Simulation summary

Co7Au2 in P-31m, #162, lattice fixed to that of Pd7Au2
functional: rMS-RPBEl
net spin moment: 1.5 Bohr magnetons per atom

MgNiGaO4 in Imma, -0.5% biaxial strain in the (100) plane
functional: GGA-PBEsol
net spin moment: 0.1 Bohr magnetons per atom

W2VSe4Te2 in P3m1, #156
functional: mBEEF
net spin moment: 0.1 Bohr magnetons per atom

InZnVF6 in P312, spins alternating (10-10) planes
functional: r²SCAN
net spin moment: 0.0 Bohr magnetons per atom

Ti2FePd9 in P4/mmm, #123
functional: optB88-vdW
net spin moment: 0.4 Bohr magnetons per atom

ScNi2TaO6 in R3, #146
functional: TASK
net spin moment: 0.0 Bohr magnetons per atom

CsUZrTe5 in Pmma
functional: HISS
remark: doubtful
net spin moment: 0.3 Bohr magnetons per atom

MnAu6Zn in C2/m, #12
functional: LDA
net spin moment: 0.5 Bohr magnetons per atom

nickel orthosilicate in Fd-3m, #227, -1.5% axial strain in the [111] direction
functional: PBEsol+U+SOC
net spin moment: 0.6 Bohr magnetons per atom

Cr3FeAl4 in P4/mmm
functional: WC
remark: not the ground state
net spin moment: 1.1 Bohr magnetons per atom

CrVO4-type PVO4 in Cmcm, #63, +−+− spin arrangement
functional: HSE03
net spin moment: 0.0 Bohr magnetons per atom

CoZn in P4/mmm, #123
functional: GGA-PBEsol
remark: doubtful
net spin moment: 0.6 Bohr magnetons per atom

L12 CrPd3
functional: GGA-PBEsol
net spin moment: 0.0 Bohr magnetons per atom

fcc iron, -1.5% axial strain in the [110] direction
functional: AM05
net spin moment: 2.4 Bohr magnetons per atom
lab value: Fe (fcc, Fm-3m): saturation moment per atom = 2.5 μB (film, metastable fcc, epitaxial, high-spin, lattice constant 3.65 A)

MnPt2Li in Fm-3m, #225
functional: PBEsol+SOC
remark: not the ground state
net spin moment: 1.0 Bohr magnetons per atom

Ag2Cu2CrTe4 in C2/m, #12, lattice fixed to that of Na2Cu2CrTe4
functional: r²SCAN
net spin moment: 0.3 Bohr magnetons per atom

Mn2Ge in P63/mmc, #194
functional: WC
net spin moment: 1.3 Bohr magnetons per atom

RbCeTe2 in R-3m, #166
functional: r²SCAN
net spin moment: 0.2 Bohr magnetons per atom

MnFe14Al in Cmmm, #65
functional: optPBE-vdW
net spin moment: 1.8 Bohr magnetons per atom

Eu2Au4AgSn3 in P-4m2, #115
functional: PBEsol+SOC
net spin moment: 1.4 Bohr magnetons per atom

TiNbMo2O6 in R3, #146
functional: GGA-PBEsol
net spin moment: 0.1 Bohr magnetons per atom

Ni2V2O7 in C2/c, on the lattice of Zn2V2O7
functional: GGA-PBEsol
net spin moment: 0.4 Bohr magnetons per atom

Ni2Cu3 in Immm, -1% biaxial strain in the (100) plane
functional: AM05
net spin moment: 0.0 Bohr magnetons per atom

UCuP2 in P4/nmm
functional: LDA
net spin moment: 0.5 Bohr magnetons per atom
lab value: UCuP2 (I4/mmm): net moment = 0.245 μB/atom (by magnetic measurements, on a single crystal)